First-principles data

O2PdRb2 (No. 71)
functional: GGA-PBEsol
remark: without LO-TO splitting
highest zone-center phonon frequency: 502 cm-1

AgAlCa2Te4 (No. 121)
functional: GGA-PBEsol
remark: without LO-TO splitting
highest zone-center phonon frequency: 293 cm-1

FeOSc3 (No. 221), -1.5% biaxial strain in the (111) plane, other dimensions held
functional: PET-OMat-S (machine-learned potential)
remark: without LO-TO splitting
highest zone-center phonon frequency: 470 cm-1

ordered Ge0.5Si0.5C (No. 187), +1% uniaxial strain along [11-20]
functional: GFN1-xTB (tight binding)
remark: without LO-TO splitting
highest zone-center phonon frequency: 870 cm-1

HfK2PbTe4 (No. 10), at 1 GPa
functional: r²SCAN
remark: without LO-TO splitting
highest zone-center phonon frequency: 161 cm-1

NiPdTe4 (No. 10), +6.75% shear strain between [001] and [010]
functional: r2SCAN+D3(BJ)
remark: without LO-TO splitting
highest zone-center phonon frequency: 215 cm-1

YRu2B2 (I4/mmm)
functional: SevenNet-l3i5 (machine-learned potential)
remark: without LO-TO splitting
highest zone-center phonon frequency: 472 cm-1

BiClSe (No. 186)
functional: r2SCAN+D3(BJ)
remark: without LO-TO splitting
highest zone-center phonon frequency: 215 cm-1

PtTe (No. 166), +1.6% biaxial strain in the (0001) plane, other dimensions held
functional: optB88-vdW
remark: without LO-TO splitting
highest zone-center phonon frequency: 159 cm-1
experiment: PtTe (R-3m): highest zone-centre phonon = 185.1 cm⁻¹ (film, Raman)

B3 BeSe, -2.4% biaxial strain in the (111) plane
functional: SevenNet-l3i5 (machine-learned potential)
remark: without LO-TO splitting
highest zone-center phonon frequency: 500 cm-1
experiment: BeSe (F-43m): highest zone-centre phonon = 501 cm⁻¹ (film, Raman scattering)

BaMg2O3 (No. 71), at 8 GPa
functional: r²SCAN
remark: without LO-TO splitting
highest zone-center phonon frequency: 594 cm-1

β-O5V2, +2.4% uniaxial strain along [100]
functional: rVV10
remark: without LO-TO splitting
highest zone-center phonon frequency: 1043 cm-1
experiment: unstrained O5V2 (P21/m): highest zone-centre phonon = 1017 cm⁻¹ (powder, Raman spectroscopy)

Ti6Al2O (P-3m1), on the lattice of Ti6In2O
functional: MACE-MPA-0 (machine-learned potential)
remark: without LO-TO splitting
highest zone-center phonon frequency: 426 cm-1

Cu3Au-type NiPt3
functional: GGA-PBEsol
remark: without LO-TO splitting
highest zone-center phonon frequency: 213 cm-1

AsGaInP (No. 115), +0.75% uniaxial strain along [001]
functional: PET-OMat-S (machine-learned potential)
remark: without LO-TO splitting
highest zone-center phonon frequency: 325 cm-1

AuLuTe2 (No. 166)
functional: GGA-PBEsol
remark: without LO-TO splitting
highest zone-center phonon frequency: 209 cm-1

CaYPt2 (P4/mmm), +1.5% uniaxial strain along [001]
functional: GGA-PBEsol
remark: without LO-TO splitting
highest zone-center phonon frequency: 230 cm-1

CoNi3S4 (No. 215)
functional: r²SCAN
remark: without LO-TO splitting
highest zone-center phonon frequency: 362 cm-1

HfPtS2Se2 (P-3m1)
functional: rVV10
remark: without LO-TO splitting
highest zone-center phonon frequency: 304 cm-1

As3CuTi2 (No. 115)
functional: PET-OMat-S (machine-learned potential)
remark: without LO-TO splitting
highest zone-center phonon frequency: 260 cm-1

LuPb (No. 63)
functional: GGA-PBEsol
remark: without LO-TO splitting
highest zone-center phonon frequency: 128 cm-1

Pd5Sn7 (No. 107), -3% uniaxial strain along [100]
functional: PET-OMat-S (machine-learned potential)
remark: without LO-TO splitting
highest zone-center phonon frequency: 192 cm-1

YIn3GaN5 (R3m), on the lattice of ScIn3GaN5
functional: r²SCAN
remark: without LO-TO splitting
highest zone-center phonon frequency: 711 cm-1

BrCl2Cu2HgI (No. 1)
functional: r²SCAN
remark: without LO-TO splitting
highest zone-center phonon frequency: 239 cm-1